Calculated properties

MgRbAs3O6 (space group R3, rhombohedral) | PBEsol | volume per atom 19 Å³ per atom
Mn2CoZn intermetallic (space group P4mm, tetragonal), at 10 GPa | HSE06 (remark: doubtful) | volume per atom 14 Å³ per atom
cesium indium scandium sulfide (Cs2InScS4) (space group P-3m1, trigonal) | r²SCAN | volume per atom 26 Å³ per atom
SnZnCu2Se2Te2 (space group Fmm2, orthorhombic) | r²SCAN (remark: without LO-TO splitting) | highest Γ-point phonon frequency 207 1/cm
Ba4LiZn intermetallic (space group P4/mmm, tetragonal) | optPBE-vdW | volume per atom 45 Å³ per atom
iron rhodium (space group Pmma, orthorhombic) | PBEsol (remark: not the ground state) | magnetic moment per atom 0.9 μ_B/atom; vs expt.: FeRh (CsCl-type, Pm-3m): saturation moment per atom = 1.85 μB (polycrystal, 52.0 at.% Rh; high-temperature ferromagnetic phase, extrapolated to 0 K, magnetization)
Zn6SSeTe4 (space group P3m1, trigonal) | r²SCAN (remark: without LO-TO splitting) | highest Γ-point phonon frequency 311 1/cm
lanthanum copper bismuth sulfide (La2CuBiS5) (space group Ima2, orthorhombic) | PET-OMat-S (machine-learned potential) (remark: without LO-TO splitting) | highest Γ-point phonon frequency 347 1/cm
barium gallium vanadium oxide (Ba2GaVO6) (space group Fm-3m, cubic) | PBEsol | G_Hill 95.57 GPa | aggregate Young's modulus Y (VRH) 241.2 GPa | c11 256.3 GPa | c12 125.1 GPa | c44 123.0 GPa
Sn6S2SeTe3 (space group C2/m, monoclinic) | PBEsol (remark: without LO-TO splitting) | highest Γ-point phonon frequency 152 1/cm
InAl4P4Sb (space group R3m), -1.5% uniaxial strain along [11-20] | r²SCAN | a 4.028 angstrom | cell length c 49.56 angstrom | calculated density 3.385 g/cm3 | mean nearest-neighbour (NN) spacing 2.400 angstrom | distance from phosphorus to the closest atom in its first coordination shell 2.355 angstrom | longest center-to-vertex distance in the P coordination polyhedron 2.508 angstrom
InGa2PBi2 (space group I-4m2, tetragonal) | PET-OMat-S (machine-learned potential) | enthalpy of formation 0.0 eV/atom
yttrium lutetium niobium oxide (YLuNb2O8) (space group I-4, tetragonal) | PBEsol | static dielectric constant 22
L10 PtZn | PBEsol | volume per atom 14 Å³ per atom; vs expt.: volume = 14.40 Å³/atom (diffraction)
fcc Ca (space group Fm-3m) | HSE06 | near-Fermi-level density of states (DOS, window half-width ≈ 0.2 eV) 0.952 states/eV per atom | average band velocity magnitude at E_F 5.583 10⁵ m/s
K2CdThTe4 (space group P2/m) | PBEsol | enthalpy of formation -0.9 eV/atom